Calculated properties

MACE-MPA-0 (machine-learned potential) predicts that rhombohedral PtNiCu₂ (#166) (remark: without LO-TO splitting) has an ω_max(Γ) of 253 cm^-1. GGA-PBEsol predicts that rhombohedral LaAgO₂ (#166) (+2% uniaxial strain along [0001], other dimensions held) (remark: without LO-TO splitting) has an ω_max(Γ) of 555 cm^-1. DFT-LDA gives an atomically thin sheet of Sb₂SeTe₂ (+1.5% biaxial strain in its plane) (remark: without LO-TO splitting) an ω_max(Γ) of 181 cm^-1. PET-OMat-S (machine-learned potential) gives HfW2VSi4 (Pm) (remark: without LO-TO splitting) an ω_max(Γ) of 444 cm^-1. PET-OMat-S (machine-learned potential) predicts that orthorhombic CuAuBrI (#25) (remark: without LO-TO splitting) has an ω_max(Γ) of 132 cm^-1. PET-MAD-S 1.6 (machine-learned potential) predicts that tetragonal HfSi₅N₈ (#82) (remark: without LO-TO splitting) has an ω_max(Γ) of 985 cm^-1. SevenNet-l3i5 (machine-learned potential) gives orthorhombic CuSbF₄ (#65) (remark: without LO-TO splitting) an ω_max(Γ) of 371 cm^-1. PW91 gives alpha-AlH₃ (remark: without LO-TO splitting) an ω_max(Γ) of 2000 cm^-1. GGA-PBE gives galena (PbS) (#225) (remark: without LO-TO splitting) an ω_max(Γ) of 36 cm^-1. In experiments on it, the highest zone-centre phonon is 65.04 cm⁻¹ (300 K, zone-centre TO phonon). r²SCAN gives hexagonal CsMgBr₃ (#194) (on the lattice of CsCdBr3) (remark: without LO-TO splitting) an ω_max(Γ) of 305 cm^-1. GGA-PBEsol predicts that β-NaS (-1.5% biaxial strain in the (11-20) plane) (remark: without LO-TO splitting) has an ω_max(Γ) of 444 cm^-1. In the lab, unstrained NaS (P63/mmc) shows a highest zone-centre phonon of 450 cm⁻¹ (powder, Raman). PET-MAD-S 1.6 (machine-learned potential) gives rhombohedral Al₂AsSb (#160) (remark: without LO-TO splitting) an ω_max(Γ) of 353 cm^-1. MACE-MPA-0 (machine-learned potential) gives orthorhombic Mg₂HfTiO₆ (#25) (remark: without LO-TO splitting) an ω_max(Γ) of 863 cm^-1. MACE-MPA-0 (machine-learned potential) predicts that monoclinic Bi₂RuAlO₆ (#12) (remark: without LO-TO splitting) has an ω_max(Γ) of 625 cm^-1. SevenNet-0 (machine-learned potential) predicts that hexagonal Ag₆BSi₂ (#189) (remark: without LO-TO splitting) has an ω_max(Γ) of 356 cm^-1. GGA-PBEsol gives orthorhombic Ba₂PbO₄ (#55) (remark: without LO-TO splitting) an ω_max(Γ) of 494 cm^-1.